DFT results

| crystal | space group | system | method | remark | result | experiment |
|---|---|---|---|---|---|---|
| BaAg2P2 | I4/mmm, tetragonal | - | MS1 | - | volume per atom 21.3 Å^3/atom | - |
| Cu2In2Sn | P-3m1, trigonal | - | GAM | doubtful: it relaxed to a cell whose proportions differ from the given one's by over 8% | E_f 0.11 eV atom⁻¹ | - |
| palladium | - | - | AM05 | - | volume per atom 14.4 Å^3/atom | volume = 14.71 Å³/atom (diffraction) |
| PdPbCl6 | R-3m, rhombohedral | - | DFT-r2SCAN | - | volume per atom 28.7 Å^3/atom | - |
| BaMn2As2O | P4/mmm, tetragonal | - | AM05 | - | average DOS within approximately ±0.4 eV of the Fermi level 0.630 states/eV per atom; largest local spin magnetic moment μ_spin 3.201 Bohr magnetons | - |
| L12 Cu3Al | Pm-3m | - | DFT-r2SCAN | - | volume per atom 12.1 Å^3/atom | - |
| indium monochloride | Cmcm, orthorhombic | - | DFT-r2SCAN | doubtful: it includes the strain energy of another functional's geometry | E_f -0.96 eV atom⁻¹ | InCl (cubic, P213): formation enthalpy = -186.2 kJ/mol, or -0.9649 eV/atom (298 K) |
| Cd4Pb2Se3STe2 | C2, monoclinic | - | DFT-HSE06 | - | calculated bandgap energy 1.61 eV | - |
| Ca2AlNbO6 | I4/m | on the lattice of Sr2AlNbO6 | DFT-PBEsol | - | lowest zone-center optical phonon frequency (negative if imaginary) -109.7 cm⁻¹ | - |
| MgLaGe2 | P4/mmm, tetragonal | - | DFT-PBEsol | - | elastic stiffness c13 46.23 GPa; elastic stiffness c33 130.3 GPa; elastic stiffness c44 43.36 GPa; Poisson's ratio (Voigt–Reuss–Hill average) 0.250; longitudinal sound speed in the polycrystalline material 4.503 km/s; transverse sound velocity v_t of the polycrystalline aggregate 2.599 km/s | - |
| KC2O2 | C2/m | - | DFT-HSE06 | - | calculated direct gap E_g,dir 4.303 eV | - |
| Cu2HgSiSTe3 | Cm, monoclinic | - | DFT (LDA) | doubtful: it includes the strain energy of another functional's geometry | E_f -0.13 eV atom⁻¹ | - |